DFT results

trigonal InTe₂ (space group P3̄m1, #164) by r2SCAN -> compression modulus 48 GPa
C2H6Hg (space group P21/c), at 0.5 GPa by r²SCAN+rVV10 -> electron effective mass 0.95 mₑ
tetragonal Ni₂CeSi₂ (space group I4/mmm, #139) by SevenNet-0 (machine-learned potential) -> volume per atom 15.5 Å3/atom; vs measured: volume 15.60 Å³/atom (diffraction)
orthorhombic FeCoLa₂Si₄ (space group Amm2, #38) by PET-OMat-S (machine-learned potential) (remark: without LO-TO splitting) -> maximum zone-center phonon frequency (no LO-TO splitting) 397 cm⁻¹
IrCo2Ni2 (space group P4/n) by LDA -> electronic DOS in a window of about ±0.4 eV centered on the Fermi energy 1.605 states/eV per atom, spin polarization around the Fermi energy -12.28 %, largest atomic spin magnetic moment 1.392 μ_B
tetragonal CaRb₂Br₂I₂ (space group I4/mmm, #139), with the lattice vectors of Rb₂CaCl₂I₂ by DD-r²SCANH -> computed band gap 6.57 eV
orthorhombic FeTaSc₂ (space group Imm2, #44) by PET-OMat-S (machine-learned potential) (remark: without LO-TO splitting) -> maximum zone-center phonon frequency (no LO-TO splitting) 260 cm⁻¹
tetragonal ScKTe₄ (space group P4/nbm, #125) by PET-OMat-S (machine-learned potential) -> C44 9.93 GPa, Voigt-Reuss-Hill Poisson ratio ν_VRH 0.256, longitudinal wave speed c_L in a polycrystal 3.142 km/s, S-wave velocity of the polycrystalline material 1.798 km/s, Θ_D (elastic) 185.6 K
rhombohedral CrCoF₆ (space group R3̄, #148) by PBEsol -> volume per atom 11.5 Å3/atom
trigonal Pt₂Hf₂S₃Se₅ (space group P3m1, #156), under 4 GPa by MACE-MPA-0+D3(BJ) (machine-learned potential) -> volume per atom 20.1 Å3/atom
trigonal NiLaO₆I (space group P312, #149) by CHGNet 0.3.0 (machine-learned potential) -> polycrystalline shear modulus in the Voigt-Reuss-Hill approximation 29.77 GPa, Young's modulus (Voigt–Reuss–Hill average) 81.89 GPa, C11 166.0 GPa, C12 103.0 GPa, C13 81.92 GPa, C33 134.0 GPa
tetragonal TiTa (space group P4/nmm, #129), biaxially strained by +3% in the (100) plane, cell otherwise fixed by r2SCAN -> electronic DOS in a window of about ±0.2 eV centered on the Fermi energy 1.828 states/eV per atom, average Fermi velocity 3.094 10⁵ m/s, E_strained − E_unstrained 26.95 meV/atom, mean in-plane stress σ_∥ (positive = tensile) 8.045 GPa
orthorhombic PbSn₃Co₂ (space group Fmm2, #42), with the lattice vectors of Rh₂Sn₃Pb by PBEsol -> electronic DOS in a window of about ±0.2 eV centered on the Fermi energy 0.653 states/eV per atom, polycrystalline shear modulus in the Voigt-Reuss-Hill approximation 36.37 GPa, Young's modulus (Voigt–Reuss–Hill average) 92.91 GPa, Voigt-Reuss-Hill Poisson ratio ν_VRH 0.277, longitudinal wave speed c_L in a polycrystal 3.532 km/s, S-wave velocity of the polycrystalline material 1.960 km/s
tetragonal Ga₅IrNb (space group P4/mmm, #123), under 5 GPa by r2SCAN -> volume change -3.310 %
SnGe4Si7 (space group Cm), -3% biaxial strain in the (010) plane by PBEsol -> E_strained − E_unstrained 22.47 meV/atom, mean in-plane stress σ_∥ (positive = tensile) -5.406 GPa
hexagonal MgGe₂ (space group P6/mmm, #191) by LDA -> electronic DOS in a window of about ±0.2 eV centered on the Fermi energy 0.406 states/eV per atom, average Fermi velocity 11.20 10⁵ m/s, structural energy difference relative to the R3̄m form 80.41 meV/atom
monoclinic Pb₃STeSe (space group C2/m, #12) by AM05 (remark: doubtful) -> hole conductivity effective mass (directional harmonic mean) 0.129 mₑ
Y3Sc3AsTe5 (space group Cm) by r2SCAN -> mean distance between the tellurium site and the 6 closest atoms 3.067 Å
cadmium germanium phosphide chalcopyrite, (110) biaxial strain, ε = +0.8% by PBEsol -> volume per atom 22.4 Å3/atom; vs measured: unstrained CdGeP2 (I-42d): volume 22.15 Å³/atom (diffraction)
monoclinic CdLi₂Te₂ (space group P2₁/m, #11), under 1.5 GPa by HSE06 -> computed band gap 1.62 eV
SnGe (space group F-43m) by AM05 -> Voigt-Reuss-Hill Poisson ratio ν_VRH 0.246, empirical-model Hv 4.691 GPa, longitudinal wave speed c_L in a polycrystal 4.098 km/s, S-wave velocity of the polycrystalline material 2.379 km/s, Θ_D (elastic) 256.0 K
trigonal SbB₃N₂P₂ (space group P3m1, #156) by r2SCAN -> volume per atom 11.5 Å3/atom
rhombohedral VRe₃S₄Te₄ (space group R3m, #160) by PBEsol+DMFT -> largest screened d-shell local moment in the paramagnetic phase 0.164 μ_B, maximum instantaneous local moment of a d shell 1.794 μ_B, quasiparticle mass enhancement 1/Z 1.048
triclinic C₂₄H₁₈NPS (space group P1̄, #2), under 1 GPa by HSE06+D3(BJ) -> computed band gap 3.59 eV
Sr3Cu2O5 (space group Immm) by MACE-MPA-0 (machine-learned potential) -> lowest q = 0 optical phonon frequency ν_opt (minus sign if imaginary) 79.92 cm⁻¹
orthorhombic Sn₂La₂Ge (space group Cmcm, #63) by r2SCAN -> ΔE_f -0.74 eV/atom
tetragonal germania, ε_[100] = +0.5%, uniaxial by GW (G0W0 from PBE) -> computed band gap 3.61 eV; vs measured: unstrained GeO2 (rutile, P42/mnm): band gap 4.68 eV
tetragonal Zn₂Pb₆TeSSe₆ (space group I4mm, #107) by SevenNet-0 (machine-learned potential) -> volume per atom 28.5 Å3/atom
orthorhombic nickel monoaluminide (NiAl) (space group Pmmn, #59) by SevenNet-0 (machine-learned potential) -> ΔE_f -0.64 eV/atom; vs measured: NiAl (β, Pm-3m): formation enthalpy -118.5 kJ/mol
tetragonal AlNi₃Y₂Ge₄ (space group P4̄m2, #115) by HSE06 -> ΔE_f -0.75 eV/atom
orthorhombic MoMg₃N₃ (space group Cmcm, #63) by WC (remark: doubtful: it includes the strain energy of another functional's geometry) -> ΔE_f -0.84 eV/atom
infinite-layer nickelate NiGdO₂ by PBEsol -> volume per atom 11.5 Å3/atom